Crystal, Method, a-axis lattice constant [Å], measured
elpasolite Cs2AgInCl6, PBE, 10.65, "a = 10.481 Å (cubic double perovskite (elpasolite), powder XRD)"